Calculations on MgCdZn4Te6 (Cm) with HSE06 yield a calculated smallest direct gap of 2.187 eV.

Calculations on Mg₆TiO₈ (Fm3̄m, cubic) (-1% uniaxial strain along [001]) with CAM-B3LYP yield a calculated smallest direct gap of 8.822 eV, an energy relative to the unstrained cell of 0.663 meV/atom and a uniaxial stress, positive in tension of -2.173 GPa.

With HSE06, we obtain for Cd₄MgHgSe₄Te₂ (Pmm2, orthorhombic) (at 1.5 GPa) a calculated smallest direct gap of 1.197 eV.

With AM05, we obtain for Si (P42/mnm) a calculated smallest direct gap of 1.551 eV. Measurements on Si (phase not stated) find a smallest direct gap of 3.4 eV (4.2 K, at Γ point).

With TASK, we obtain for BaGa₂B₂O₇ (Cmcm, orthorhombic) (-1.5% biaxial strain in the (001) plane) a calculated smallest direct gap of 6.270 eV.

With HSE06, we obtain for BaSbO3 (C2/m) a calculated smallest direct gap of 2.719 eV. In experiments on BaSbO3 (breathing-distorted cubic perovskite, Fm-3m), the smallest direct gap is 2.54 eV (powder, 300 K, diffuse reflectance spectroscopy).

Calculations on Ba₂Bi₂O₅ (P2₁/c, monoclinic) (+1.5% uniaxial strain along [010]) with HSE06 yield a calculated smallest direct gap of 3.018 eV.

With B3LYP, we obtain for Rb₂KAg₃Sb₂ (R3̄m, rhombohedral) (+2% biaxial strain in the (10-10) plane) a calculated smallest direct gap of 2.418 eV.